Calculated properties

1. Bi2FeMnO6 in R3: RPBE (remark: doubtful: the run may have ended in a false, metastable or unconverged electronic or spin state) density of electronic states g(E) within roughly 0.2 eV on either side of the Fermi level 0.973 states/eV per atom, spin polarisation near the Fermi level 1.98 %, maximum site-projected spin moment 0.258 μB
2. ordered PdGe0.25Si0.75 in R3: LDA density of electronic states g(E) within roughly 0.2 eV on either side of the Fermi level 0.301 states/eV per atom
3. MoN in P63/mmc, -1% biaxial strain in the (0001) plane: MACE-MPA-0 (machine-learned potential) (remark: without LO-TO splitting) highest-frequency Γ mode without LO–TO splitting 630 cm-1
4. ordered ZnS0.5Se0.5 in P-4m2, +1.5% biaxial strain in the (001) plane: Stillinger-Weber (force field) E_strained − E_unstrained 3.005 meV per atom, average in-plane stress (tensile positive) 1.484 GPa
5. LuO3Sc in R32: r²SCAN volume per atom 13 A^3/atom
6. CGe3Si2 in P3m1, +2% biaxial strain in the (11-20) plane: RPBE density of electronic states g(E) within roughly 0.2 eV on either side of the Fermi level 0.076 states/eV per atom
7. BiSbSe2Te, nanosheet: PBEsol mean NN distance 2.916 angstrom, vertical distance between the top and bottom atoms 7.001 angstrom, unit-cell edge length a 4.130 angstrom, mean Bi-site bond distance (CN = 6) 2.953 angstrom
8. O6Pt3Zn in Cmmm: rSCAN formation enthalpy -0.9 eV per atom
9. Cr4FeMnS8 in F-43m, -3% uniaxial strain along [110]: PBEsol (remark: not the ground state) maximum site-projected spin moment 3.900 μB, E_strained − E_unstrained 4.141 meV per atom, tension-positive uniaxial stress -2.453 GPa
10. ordered Cd0.5Hg0.5S in C2: PBE density 6.563 g/cc, mean NN distance 2.460 angstrom, unit-cell edge length a 20.40 angstrom, unit-cell parameter b 4.152 angstrom, c-axis length 7.202 angstrom, cell angle beta (conventional cell) 110.2 °
11. Tl2BrI in P4/mmm: PBE electron effective mass m* 0.35 mₑ
12. MoZr2VN4 in P4mm: MACE-MPA-0 (machine-learned potential) (remark: without LO-TO splitting) highest-frequency Γ mode without LO–TO splitting 579 cm-1
13. S2W in P63/mmc, +3% biaxial strain in the (0001) plane, other dimensions held: PW91 theoretical smallest valence-to-conduction band gap at the same k-point 1.478 eV [measured: unstrained S2W (P63/mmc): smallest direct gap = 1.98 eV (300 K, A exciton transition energy, exciton binding not added)]
14. AgK5S3 in P-62m, on the lattice of K5AgSe3: r²SCAN+rVV10 frequency of the lowest Γ-point optical mode (negative values denote imaginary frequencies) 43.26 cm-1
15. LiAgC12 in P6/mmm: r²SCAN (remark: doubtful: it relaxed to a cell whose proportions differ from the given one's by over 8%) volume per atom 12 A^3/atom
16. C3Hf2Zr in P-3m1: PBEsol ρ0 × λ (∥ c) 28.33 10⁻¹⁶ Ω m²
17. AlN3ScY in P3m1, +1.5% biaxial strain in the (0001) plane: PBE E_strained − E_unstrained 6.804 meV per atom, average in-plane stress (tensile positive) 6.212 GPa
18. SnSiO4 in F-43m: GW (G₀W₀@PBE) theoretical smallest valence-to-conduction band gap at the same k-point 5.893 eV
19. CoFe2MnNi8 in Pmm2, +2.4% uniaxial strain along [010]: LDA density of electronic states g(E) within roughly 0.4 eV on either side of the Fermi level 0.919 states/eV per atom, spin polarisation near the Fermi level -35.47 %, maximum site-projected spin moment 3.083 μB
20. C15 CaPd2: r²SCAN frequency of the lowest Γ-point optical mode (negative values denote imaginary frequencies) 66.32 cm-1
21. hexagonal InN, +1.5% biaxial strain in the (0001) plane: PBE volume per atom 16 A^3/atom [measured: unstrained InN (P63mc): volume = 15.39 Å³/atom (diffraction)]
22. MgAgAs-type GePtTi, +1.6% biaxial strain in the (001) plane, other dimensions held: PBE (remark: doubtful) electron effective mass m* 0.56 mₑ
23. BiSb5Te9, nanosheet, +2% uniaxial strain in its plane, at right angles to a shortest lattice vector: PBE transverse in-plane strain ε_trans -0.442 %
24. AsNb in I41md, -1% biaxial strain in the (110) plane: SCAN E_strained − E_unstrained 3.666 meV per atom, average in-plane stress (tensile positive) -4.147 GPa